First-principles data

With PBEsol, we obtain for chalcopyrite cadmium tin diarsenide an elastic stiffness c44 of 31.82 GPa, a VRH Poisson's ratio of 0.310, an aggregate compressional wave velocity VP of 3.913 km s⁻¹, a polycrystalline shear wave velocity of 2.055 km s⁻¹ and a Debye characteristic temperature from elastic data of 225.5 K. Measurements on it find a transverse speed of sound of 2.06 km/s and a Debye temperature of 228 K (chalcopyrite, ceramic, calorimetric, heat capacity).

With vdW-DF2, we obtain for Cu4Co8Sn3Si (R-3m) (at 4 GPa) a spin polarisation in the vicinity of the Fermi level of -2.19 % and a maximum local spin moment of 0.130 μ_B.

Calculations on an atomically thin sheet of ScGeBiTe4 (biaxially strained in plane by +0.75%) with WC (remark: doubtful) yield an IP of 5.79 eV.

With r²SCAN+SOC, we obtain for CsYbBr3 (No. 221) a formation energy of -2.44 eV per atom.

Calculations on TaCoGe2 (No. 129) with PBEsol (remark: without LO-TO splitting) yield a highest-frequency Γ mode without LO–TO splitting of 319 1/cm.

With WC, we obtain for LaCuGe (No. 187) (+1.5% (0001) biaxial strain) a calculated band gap of 0.00 eV.

Calculations on CsK2I3 (No. 164) with PBEsol (remark: without LO-TO splitting) yield a highest-frequency Γ mode without LO–TO splitting of 123 1/cm.

With PET-OMat-S (machine-learned potential), we obtain for LiAu4Sn (F-43m) a Hill-averaged shear modulus GH of 16.34 GPa, a Young's modulus E in the Hill approximation of 46.21 GPa, an elastic stiffness c11 of 99.30 GPa, an elastic stiffness c12 of 84.21 GPa, an elastic stiffness c44 of 27.24 GPa and a VRH Poisson's ratio of 0.414.

With HSE06, we obtain for Sc5Bi (No. 65) a calculated band gap of 0.00 eV.

Calculations on Ni2Cu7Sn3 (No. 156) with PBEsol yield an electronic density of states near the Fermi level (within about 0.4 eV) of 0.320 states/eV per atom.

Calculations on CaAgSe2 (No. 123) with PBEsol yield a formation energy of -0.95 eV per atom.

With PBEsol, we obtain for TiAlTa2O8 (No. 82) (in the unit cell of YAlTa2O8) a calculated band gap of 0.00 eV.

Calculations on InAl3AsSb3 (No. 160) with SevenNet-l3i5 (machine-learned potential) yield a B0 of 49 GPa.

With r²SCAN+rVV10, we obtain for W5Se6Te4 (No. 164) a mean atomic volume of 22.8 Å3/atom.

Calculations on Cr2S3Se (No. 156) (+1% (0001) biaxial strain) with PET-OMat-S+D3(BJ) (machine-learned potential) yield an E_strain of 2.376 meV atom⁻¹ and an avg. in-plane stress (+ = tension) of 2.361 GPa.

Calculations on Rb2CuNiCl6 (No. 164) with PBEsol+SOC (remark: doubtful: the average over energy may be far from the value at the Fermi level itself, and can even change the other way) yield an electronic density of states near the Fermi level (within about 0.2 eV) of 0.546 states/eV per atom.

With HSE06, we obtain for Al7P4Sb3 (R3) (-1% biaxial strain in the (11-20) plane) a calculated band gap of 1.77 eV.

Calculations on YHfPt2 (No. 123) with SCAN+rVV10 yield an electronic density of states near the Fermi level (within about 0.2 eV) of 0.671 states/eV per atom and a mean carrier speed at the Fermi energy of 5.152 10⁵ m/s.

With HSE06, we obtain for Zr4AsSe5 (C2/m) a formation energy of -1.48 eV per atom.

With rVV10, we obtain for tetragonal pentaerythritol (C5H12O4) (external pressure of 6 GPa) a mean atomic volume of 6.3 Å3/atom. Measurements on C5H12O4 (I-4) at ambient pressure find a volume of 7.49 Å³/atom (15 K, diffraction).

With HSE06, we obtain for PbB2ZrO6 (No. 148) (external pressure of 8 GPa) a calculated lowest direct bandgap of 5.478 eV.

Calculations on Bi4S3Te3 (No. 8) with r²SCAN+D4 yield a conduction-band effective mass of 0.24 m_e.

With r2SCAN, we obtain for Ta2VWN4 (No. 156) (-3.6% (0001) biaxial strain) an electronic density of states near the Fermi level (within about 0.2 eV) of 0.221 states/eV per atom, an E_strain of 69.23 meV atom⁻¹ and an avg. in-plane stress (+ = tension) of -32.36 GPa.

With PBEsol, we obtain for Ta11Cr (No. 65) (+1.6% (001) biaxial strain) an electronic density of states near the Fermi level (within about 0.4 eV) of 1.259 states/eV per atom, an E_strain of 6.867 meV atom⁻¹ and an avg. in-plane stress (+ = tension) of 3.812 GPa.

With r²SCAN+rVV10, we obtain for K2ZnSe2 (No. 72) (in the unit cell of K2MnSe2) a calculated band gap of 2.57 eV. Measurements on unstrained K2ZnSe2 (Ibam) find a band gap of 3.4 eV (powder, diffuse reflectance).

Calculations on In4Al2N3As3 (No. 156) with LDA yield a mean atomic volume of 18.9 Å3/atom.

With r²SCAN+rVV10, we obtain for hexagonal niobium disilicide a mean atomic volume of 14.5 Å3/atom. In the lab, NbSi2 (P6222) shows a volume of 14.60 Å³/atom (diffraction).

With OFR2, we obtain for Ca2ZrPdO6 (No. 225) a formation energy of -2.39 eV per atom.

With TPSS, we obtain for Mg2VO3 (No. 71) (+2% uniaxial deformation along [010]) a total magnetic moment per atom of 0.00 μB per atom.

Calculations on Cu2ZnSnS2Se2 (P1) (P1 order with 50% unlike pairs) with r2SCAN yield a formation energy of -0.52 eV per atom.

With r2SCAN, we obtain for CuAlSTe (No. 1) a formation energy of -0.59 eV per atom.

Calculations on CsK2F3 (No. 164) with evGW@r²SCAN yield a calculated band gap of 10.64 eV.